DFT results

LDA (VWN) predicts that WSTe (R3m) has a computed E_g^dir of 1.649 eV.
DFT-PBEsol predicts that AuCuSn2 (11-20) (P-6m2) (8.5 Å thin film) has a work function φ of 4.5 eV.
MACE-MPA-0 (machine-learned potential) predicts that ordered ZrGe0.5Si0.5O4 (Imm2) has a formation energy from the elements of -2.7 eV per atom.
DFT-PBEsol gives Si3GeSn2 (11-20) (P3m1) (8.3-Å-thick slab passivated with hydrogen) a slab thickness between the outermost non-H nuclei of 6.359 angstrom and a minimum interatomic distance excluding H atoms of 2.340 angstrom.
r²SCAN+rVV10 gives TiVS4 (P-3m1) ((0001) biaxial strain, ε_∥ = -2.4%) a DOS within ~0.4 eV of E_F of 0.422 states/eV per atom.
SevenNet-0 (machine-learned potential) predicts that the (001) surface of ZrNi4As2 (P42/mnm) (5.6 Å film) has a specific surface energy of 1.4 J m-2.
SevenNet-0 (machine-learned potential) gives ordered Sn0.5Ge0.5O2 (010) (Cmmm) (6.6 Å thin film) a specific surface energy of 0.8 J m-2.
DFT (r2SCAN) gives CoPtSi2 (Pmc21) a formation energy from the elements of -0.6 eV per atom.
DFT-PBEsol predicts that the point defect Si_Al (site 1 of 3) in ordered Ga0.25Al0.75As (R3m) (8.33% Si-doped) has a computed largest energy gap near the Fermi level of 0.629 eV and a computed gap between the highest occupied and lowest unoccupied levels of 0.000 eV. Measurements on undoped Ga0.25Al0.75As (alloy, F-43m) find a band gap of 2.0 eV (300 K, indirect, Schottky barrier photoresponse).
r²SCAN+D3(BJ) gives the point defect N_O (6-fold site) in Na3BiO4 (Cmmm) (-0.8% biaxial strain in the (001) plane (indexed on the ordered cell), 25% N doping) a computed largest energy gap near the Fermi level of 1.732 eV and a computed gap between the highest occupied and lowest unoccupied levels of 0.854 eV. When undoped Na3BiO4 (monoclinic, P2/c) is measured, the band gap is 2.61 eV (powder).
optB88-vdW predicts that the point defect F_i^{0} in Si (silicon) (supercell size: 32 atoms, reference: pure elements) (remark: doubtful: it includes the strain energy of another functional's geometry) has an E_form of -1.2 eV.
DFT-PBEsol gives CuAl3 (10-10) (P-3m1) (7.3 Å thin film) a mean NN distance of 2.540 angstrom, a height difference between the highest and lowest nuclei in the film of 4.903 angstrom and a shortest interatomic distance of 2.474 angstrom.